1. macedonite (lead titanate), ε_biax = +3% in the (001) plane: SCAN volume 12.8 Å3/atom [measured: unstrained PbTiO3 (P4mm): volume = 12.68 Å³/atom (298 K, diffraction)]
2. VMoCSi (P3m1): MACE-MPA-0 (machine-learned potential) lowest Γ-point phonon frequency excluding acoustic modes (imaginary reported as negative) 150.5 cm⁻¹